First-principles data

SiS2 (P21/c); HSE06+D3(BJ) (remark: without LO-TO splitting); highest-frequency Γ mode without LO–TO splitting: 620 cm⁻¹; vs experiment: SiS2 (bulk chain structure of edge-sharing tetrahedra, Ibam): highest zone-centre phonon = 630 cm⁻¹ (Raman)
InSbSn (P3m1), constrained to the AuSnSb lattice; PBEsol (remark: without LO-TO splitting); highest-frequency Γ mode without LO–TO splitting: 149 cm⁻¹
ordered Rb$_2$S$_{0.5}$Se$_{0.5}$ (P4/mmm), biaxially strained by +1% in the (001) plane; HSE06 (remark: without LO-TO splitting); highest-frequency Γ mode without LO–TO splitting: 151 cm⁻¹
AcO$_6$ScSe (P312), constrained to the AcScTeO$_6$ lattice; r2SCAN (remark: without LO-TO splitting); highest-frequency Γ mode without LO–TO splitting: 648 cm⁻¹